Simulation summary

At the PBE+D3(BJ) level, the point defect V_{Se}⁰ (site 3 of 6) in a sheet of Bi3SbSe6 (20-atom cell) shows an electron affinity of 4.70 eV.

According to PBE+D3(BJ), a (110) slab of CsCl-type RbCl (8.2 Å film) has an electron affinity of 1.22 eV. When RbCl (Fm-3m) is measured, the electron affinity is 0.5 eV (film, photoelectric yield with synchrotron radiation).

At the HSE06@PBE level, an ultrathin sheet of ordered In0.5Ga0.5Se [Pm] (1 layer) shows an electron affinity of 3.92 eV.

At the rev-vdW-DF2 level, a sheet of orthorhombic TlF [Pbcm] (1 layer) shows an electron affinity of 2.32 eV.

At the r2SCAN+rVV10 level, an ultrathin sheet of Hf4PtS8TeSe shows an electron affinity of 4.97 eV.

At the PBEsol+D3(BJ) level, a (110) slab of gallium arsenide (GaAs) (8.0 Å film) shows an electron affinity of 3.90 eV. When it is measured, the electron affinity is 4.07 eV (single crystal, (110) face, photoelectric threshold minus gap).

According to optB86b-vdW, an ultrathin sheet of 3R-MoSe2 [R3m] (4 layers) (remark: doubtful) has an electron affinity of 4.14 eV.

At the PBEsol level, an ultrathin sheet of Sn2Ge2SeS3 (remark: doubtful) shows an electron affinity of 4.12 eV.

At the HSE06 level, a sheet of HfPt3S3Se5 [Pm] (1 layer) (remark: doubtful) shows an electron affinity of 4.47 eV.

According to WC, a (010) slab of ordered GeSe0.5Te0.5 [Cm] (10.1 Å film) has an electron affinity of 4.06 eV.

According to PBE, a (0001) film of In2O3 (about 10 Å thick, with Sc for the outermost In) has an electron affinity of 4.51 eV.

At the LDA level, a (11-20) slab of ordered Mg0.5Hg0.5S [R3m] (4.1 Å film) shows an electron affinity of 3.81 eV.

At the PBEsol level, a (100) slab of indium gallium aluminum arsenide (InGa2Al2As5) [I-4m2] (6.1 Å film) shows an electron affinity of 4.95 eV.

According to LDA, a (001) slab of ordered Zr0.5Ti0.5O2 [P2/c] (10.3 Å film) has an electron affinity of 4.30 eV.

According to PBE+D3(BJ), a sheet of HfZr2S6 [C2/m] (1 layer) has an electron affinity of 5.27 eV.

At the LDA level, an ultrathin sheet of Sb4SSe3Te2 [Cm] (1 layer) (remark: doubtful) shows an electron affinity of 5.01 eV.

According to PW91, a (110) slab of zircon-type BiVO4 (5.2 Å film) has an electron affinity of 4.51 eV.

At the LDA level, an ultrathin sheet of cadmium tin oxide (CdSn3O4) [Amm2] (1 layer) (remark: doubtful) shows an electron affinity of 4.03 eV.

According to PBE, a (11-20) slab of NaSbSSe [R3m] (8.1 Å film) has an electron affinity of 3.02 eV.

At the HSE06@PBE level, a (11-20) slab of gallium aluminum oxide (GaAlO3) [R-3] (9.9 Å film) shows an electron affinity of 4.54 eV.

At the HSE06 level, a (11-20) slab of GaAl4As3Sb2 [R3m] (6.2 Å film) shows an electron affinity of 4.75 eV.

At the PBE level, a (110) slab of zinc-blende Sn0.5Ge0.5 (10.8 Å film, hydrogen-capped) shows an electron affinity of 4.21 eV.

At the PBE+D3(BJ) level, a (10-10) slab of ordered Mg0.5Zn0.5O [R-3m] (3.5 Å film) shows an electron affinity of 4.01 eV.

According to PBEsol, a (110) slab of mercury telluride (HgTe) [F-43m] (11.7 Å film) has an electron affinity of 4.63 eV. In the lab, HgTe (F-43m) shows an electron affinity of 5.5 eV.

According to LDA, a (110) slab of zinc-blende HgSe (8.7 Å film) has an electron affinity of 4.84 eV.

At the LDA level, a (11-20) slab of strontium bismuth oxide (SrBi2O6) [P-31m] (11.1 Å film) shows an electron affinity of 6.28 eV.

According to PBE, a (11-20) slab of magnesium zinc oxide (MgZn2O3) [P3m1] (9.8 Å film) has an electron affinity of 4.04 eV.

At the PBE+D3(BJ) level, a (010) slab of Ga3P2As [Cm] (17.5 Å film) shows an electron affinity of 4.14 eV.

According to PBE, a thin film exposing the (110) face of cadmium sulfide (CdS) (about 10 Å thick, with Te for the outermost S) has an electron affinity of 3.95 eV.

According to LDA, a (10-10) slab of ordered Ge0.75Si0.25 [P63mc] (3.4 Å film, hydrogen-capped) has an electron affinity of 3.17 eV.

According to PBE0@PBE, a (010) slab of GaAl3As3Sb [Cm] (6.1 Å film) (remark: doubtful: the step to a band edge, which was taken from another method's bands, may not hold here) has an electron affinity of 4.50 eV.

At the r²SCAN level, a (010) slab of aluminum gallium arsenide (AlGa5As6) [Cm] (6.1 Å film) shows an electron affinity of 4.77 eV.